DFT results

r2SCAN+rVV10 gives Cs3In2As3 [C2/m] a calculated density of 4.75 g/cm^3, an E_hull (compound itself excluded from the hull) of 26 meV atom⁻¹ and a cohesive energy per atom of 2.70 eV per atom. HSE predicts that Al5Sc3O12 [R3] has a magnetization M of 0.00 Bohr magnetons per atom. r²SCAN predicts that V2Ti4Bi3K3O18 [P2] has a largest site-resolved magnetic moment of 0.68 μB, a spontaneous magnetization of 0.00 T and an energy gain of the FM state over the most stable alternative spin configuration of -3 meV per magnetic atom. r2SCAN+rVV10 predicts that As2SeS2 [P2_1] has a shear modulus of 9 GPa and a Young's modulus E of 23 GPa. GGA-PBEsol gives Al2Th [P6/mmm] a K_0 of 92 GPa. r2SCAN+rVV10 predicts that Sc2Si2O7 [P2_1/c] has a calculated energy gap of 5.24 eV. r²SCAN gives WK6Rb6O6 [R-3] a calculated density of 2.18 g/cm^3, an E_hull (compound itself excluded from the hull) of 75 meV atom⁻¹, a cohesive energy per atom of 3.05 eV per atom and a density of states at the Fermi energy of 0.33 per eV per atom. r²SCAN predicts that Be2SiS4 [I-4] has a formation energy from the elements of -0.97 eV per atom. r2SCAN+rVV10 gives HgCs2GeTe4 [Fddd] a formation energy from the elements of -0.61 eV per atom. Experimentally, Pd1.5Te2 (alloy) has a superconducting temperature of 2.21 K. isotropic Eliashberg theory in r2SCAN gives Pd3Te4 [Fd-3m] a T_c obtained from the isotropic Eliashberg equations with the r²SCAN functional of 0.4 K. r²SCAN predicts that BeSi2O5 [Ccc2] has a magnetization M of 0.00 Bohr magnetons per atom. HSE predicts that MoBe3N4 [P-43m] (temperature: 300) has a largest principal value of the lattice thermal conductivity tensor at 300 K (HSE06, phonon BTE) of 56.96 W/(m·K), a mean lattice contribution to the thermal conductivity at 300 K with all elements monoisotopic (Boltzmann equation, HSE06) of 62.09 W/(m·K), a 4-phonon scattering normalised by total scattering for heat-transporting modes at 300 K (phonon Boltzmann equation, HSE06 hybrid DFT) of 2.8 %, a mean free path above which phonons carry half of the heat at 300 K (Boltzmann transport, HSE06) of 137.0 nm, a phonon thermal conductivity along a at 300 K from the BTE with HSE06 force constants of 56.96 W/(m·K) and a lattice thermal conductivity along the b axis at 300 K from the Boltzmann transport equation with HSE06 of 56.96 W/(m·K). Experimentally, GeSe (orthorhombic, Pnma) has a band gap of 1.16 eV. HSE predicts that GeSe [Cmcm] has a calculated energy gap of 0.00 eV. Meep, on r2SCAN with the gap of HSE06 gives rocksaline MoMgN2 a wire-grid polarizer extinction ratio at 365 nm of 22.2 dB and a wire-grid transmission for the passed polarisation at 365 nm of 66 %. In experiments on CuN3 (I41/a), the band gap is 4.17 eV. HSE gives CuN3 [I4_1/amd] a calculated energy gap of 2.04 eV. r²SCAN gives Fe2Ca2N3 [C2/m] a largest site-resolved magnetic moment of 2.84 μB, a spontaneous magnetization of 0.00 T and an energy gain of the FM state over the most stable alternative spin configuration of -519 meV per magnetic atom. r²SCAN predicts that RhSmCa2 [P3m1] has a formation energy from the elements of -0.31 eV per atom. HSEsol gives BeMgS2 [I-42d] a calculated minimum direct band gap of 3.96 eV, a calculated density of 2.28 g/cm^3 and an E_hull (compound itself excluded from the hull) of 77 meV atom⁻¹. r²SCAN predicts that GeRe2O6 [P-31m] (temperature: 300) has a κ_L along the highest-κ direction at 300 K (r2SCAN, BTE) of 39.34 W/(m·K), a direction-averaged phonon thermal conductivity of the isotopically pure crystal at 300 K from the Boltzmann transport equation with r2SCAN of 38.60 W/(m·K), a Γ_4ph/Γ_total of heat-carrying phonons at 300 K (r2SCAN, BTE) of 1.0 %, a phonon mean-free-path at a normalised accumulated thermal conductivity of 0.5 at 300 K (Peierls–Boltzmann equation, r²SCAN) of 114.7 nm, an a-axis lattice thermal conductivity at 300 K (r2SCAN, phonon BTE) of 39.34 W/(m·K) and a r2SCAN lattice thermal conductivity κ_L in the b direction at 300 K from the phonon Boltzmann equation of 39.34 W/(m·K). r²SCAN predicts that Hf6AlO9N3 [R3] has a formation energy from the elements of -3.18 eV per atom. r2SCAN+rVV10 gives CdRb2GeS4 [Pca2_1] a magnetization M of 0.00 Bohr magnetons per atom. r²SCAN predicts that the (0001) surface plane of InRh3Ca2 [P6_3/mmc] has a surface formation energy of 1.11 J/m2. r²SCAN gives Ru3ZrC [Pm-3m] a calculated density of 9.99 g/cm^3, an E_hull (compound itself excluded from the hull) of 30 meV atom⁻¹, a cohesive energy per atom of 6.81 eV per atom and a density of states at the Fermi energy of 0.27 per eV per atom. Measurements on Mg3SrSiN4 (I41/a) find a volume of 12.40 Å³/atom (293 K, diffraction). r2SCANh predicts that Mg3SrSiN4 [P4_2/m] has a cell volume per atom of 12.4 Å³ per atom.